Calculated properties

Compound	Symmetry	Case	Functional	Remark	Result	experiment
sinoite (Si₂ON₂)	-	-	r²SCAN	-	density 2.81 g/cm³; energy above competing phases -31 meV/atom	density 2.81 g/cm³ (orthorhombic, theoretical (full) density)
V₂TaTiO₅N	P1	-	r2SCAN+U	-	bulk modulus 183 GPa	-
LuY2Ga3O9	P63cm	-	r²SCAN	-	bulk modulus 178 GPa	-
ordered Mg₀.₈₇₅Cd₀.₀₆₂₅Zn₀.₀₆₂₅O	P4/mmm	(100)-oriented surface	r²SCAN	-	surface energy 0.9 J/m2	-
ScKS₂	R3̄m	-	r2SCAN+rVV10	-	bulk modulus 56 GPa	-
Ti₄Hg₃SrO₁₂	R3	-	HSE	-	calculated band gap 2.9 eV	-
Pt₃Zr₃Sb₄	I4̄3d	-	r2SCAN's bands fitted to HSE06's (with spin-orbit coupling)	-	band gap of the bands used, in HSE06 with spin-orbit coupling 1.03 eV	-
TaVSi4	P6422	-	r²SCAN	-	formation energy -0.4 eV/atom	-
CrRhF6	R-3	start: r²SCAN	spin-polarised G₀W₀@r2SCAN (with r2SCAN+U's spin-orbit coupling added)	-	band gap by G0W0 from r2SCAN with spin-orbit coupling 3.88 eV; splitting of the conduction edge between the spins by G0W0 from r2SCAN with spin-orbit coupling 0.20 eV; margin from the conduction edge up to the lowest empty d level by G0W0 from r2SCAN with spin-orbit coupling 0.00 eV	-
ordered In₀.₂₅Ga₀.₂₅Al₀.₅Sb	I4̄	(101)-oriented surface	r2SCAN+rVV10	-	surface energy 0.8 J/m2	-
BiCuBa₂	Fm3̄m	temperature: 300, bands: hse06, carriers: electrons, doping: 19	phonons at Γ and the response to a field (r2SCAN+rVV10)	-	static permittivity, as AMSET was given it 34.3; polar phonon's effective energy 13 meV	-
Y₄As₃Se	I4/mmm	(100)-oriented surface	r²SCAN	-	work function 3.2 eV	-
MnReTa₂	Fm3̄m	-	Meep, on r2SCAN	-	wire-grid extinction ratio at 365 nm 41.8 dB; wire-grid transmittance at 365 nm 64 %	-
CoFeWTiMgAs₃	P3m1	temperature: 300	Boltzmann equation in PET-MAD, on a structure that the potential relaxed and DFT didn't	-	share of the lattice thermal conductivity that is tunnelling between modes at 300 K by the Boltzmann equation in a learned potential 1.98 %; share of the heat-carrying phonons' scattering that is by four-phonon collisions at 300 K by the Boltzmann equation in a learned potential 3.7 %; free path beyond which half of the heat is carried at 300 K by the Boltzmann equation in a learned potential 30.6 nm; lattice thermal conductivity along a at 300 K by the Boltzmann equation in a learned potential 9.53 W/(m K); lattice thermal conductivity along b at 300 K by the Boltzmann equation in a learned potential 9.53 W/(m K); lattice thermal conductivity along c at 300 K by the Boltzmann equation in a learned potential 3.05 W/(m K)	-
HgBa₂SbO₆	Fm3̄m	-	r2SCAN+rVV10	-	spin polarisation of the current, negative for the minority spin 0.00 %; root-mean-square Fermi velocity 4.20 10⁵ m/s; lowest plasma frequency of any direction 2.87 eV; resistivity times mean free path 25.4 10⁻¹⁶ Ω m²; resistivity times mean free path, along the best axis 25.4 10⁻¹⁶ Ω m²; resistivity times mean free path, along the worst axis 25.4 10⁻¹⁶ Ω m²	-
Zr4B2BiS	P-6m2	-	r²SCAN	-	calculated band gap 0.0 eV	-
ordered Mg₀.₂Cd₀.₈Sb₀.₃As₁.₇	C2	-	r2SCAN+rVV10	-	bulk modulus 44 GPa	-
PdP3	Im-3	-	r²SCAN	-	density 4.84 g/cm³; energy above competing phases 81 meV/atom; cohesive energy 3.86 eV/atom; states at Fermi level 0.48 per eV per atom	density 5.787 g/cm³ (x-ray)
MoLu₂O₆	C2/c	-	r²SCAN	-	lattice thermal conductivity along a at 300 K by the Boltzmann equation in r2SCAN 2.42 W/(m K); lattice thermal conductivity along b at 300 K by the Boltzmann equation in r2SCAN 2.21 W/(m K); lattice thermal conductivity along c at 300 K by the Boltzmann equation in r2SCAN 3.03 W/(m K); free path beyond which half of the heat is carried at 300 K by the Boltzmann equation in r2SCAN 18.5 nm; mean lattice thermal conductivity with one isotope of each element at 300 K by the Boltzmann equation in r2SCAN 2.60 W/(m K); share of the heat-carrying phonons' scattering that is by four-phonon collisions at 300 K by the Boltzmann equation in r2SCAN 6.2 %	-
ordered Hg₀.₅Cd₀.₂₅Zn₀.₂₅S	I4̄2m	temperature: 300	Boltzmann equation in r2SCAN+rVV10	-	mean lattice thermal conductivity at 300 K by the Boltzmann equation in r2SCAN 1.04 W/(m K); lattice thermal conductivity in its worst direction at 300 K by the Boltzmann equation in r2SCAN 0.65 W/(m K); ratio of the best direction's lattice thermal conductivity to the worst's at 300 K by the Boltzmann equation in r2SCAN 1.89; mean width of the phonons, as a share of their frequency, at 300 K by the Boltzmann equation in r2SCAN 4.05 %; share of the lattice thermal conductivity that is tunnelling between modes at 300 K by the Boltzmann equation in r2SCAN 13.11 %	-
CaV2O6	C2/m	temperature: 300	r2SCAN+U	-	lattice thermal conductivity along c at 300 K by the Boltzmann equation in r2SCAN+U 3.23 W/(m K)	-
Nb₂Cu₃O₈	P1̄	-	r2SCAN+U, with HSE06's ε∞	-	highest vibration at Γ, with the longitudinal shift 872 cm⁻¹; static birefringence 1.02	-
ZnHgGeTe₄	I4̄	temperature: 300	Boltzmann equation in PET-MAD, on a structure that the potential relaxed and DFT didn't	-	mean lattice thermal conductivity at 300 K by the Boltzmann equation in a learned potential 1.66 W/(m K); lattice thermal conductivity in its best direction at 300 K by the Boltzmann equation in a learned potential 1.78 W/(m K); lattice thermal conductivity in its worst direction at 300 K by the Boltzmann equation in a learned potential 1.60 W/(m K); ratio of the best direction's lattice thermal conductivity to the worst's at 300 K by the Boltzmann equation in a learned potential 1.11; mean lattice thermal conductivity with one isotope of each element at 300 K by the Boltzmann equation in a learned potential 1.68 W/(m K); mean width of the phonons, as a share of their frequency, at 300 K by the Boltzmann equation in a learned potential 1.95 %	-
Li2B4O7	I41cd	-	r²SCAN	-	volume 9 Å³/atom	volume 8.85 Å³/atom (diffraction)
WV₄Cu₃O₁₆	P1̄	temperature: 300	r²SCAN	without scattering by spins	lattice thermal conductivity in its best direction at 300 K by the Boltzmann equation in r2SCAN 3.90 W/(m K); mean lattice thermal conductivity with one isotope of each element at 300 K by the Boltzmann equation in r2SCAN 2.64 W/(m K); lattice thermal conductivity along a at 300 K by the Boltzmann equation in r2SCAN 3.80 W/(m K); lattice thermal conductivity along b at 300 K by the Boltzmann equation in r2SCAN 1.87 W/(m K); lattice thermal conductivity along c at 300 K by the Boltzmann equation in r2SCAN 2.19 W/(m K)	-
GeRe₂O₆	Pbcn	-	r²SCAN	-	bulk modulus 263 GPa	-
CoSr₂O₂I₂	I4/mmm	-	r2SCAN+U+rVV10	-	calculated least direct gap 3.01 eV	-
InAl3Te6	Pm	-	r²SCAN	-	magnetic moment 0.0 μB/atom	-
YTlS₂	R3̄m	-	DD-r2SCANH with spin-orbit coupling	-	excess of the least direct gap over the band gap by DD-r2SCANH 1.28 eV	-
NiFeB₂	P2₁/m	(102)-oriented surface	r²SCAN	-	work function 4.9 eV	-
NH₄AlGeO₄	Cc	-	G₀W₀@r2SCAN (with r2SCAN's spin-orbit coupling added)	-	calculated least direct gap by G0W0 with spin-orbit coupling 7.28 eV; calculated excess of the least direct gap over the band gap by G0W0 with spin-orbit coupling 0.00 eV	-
NiGeS	Pbca	-	HSE	-	calculated band gap 0.3 eV	-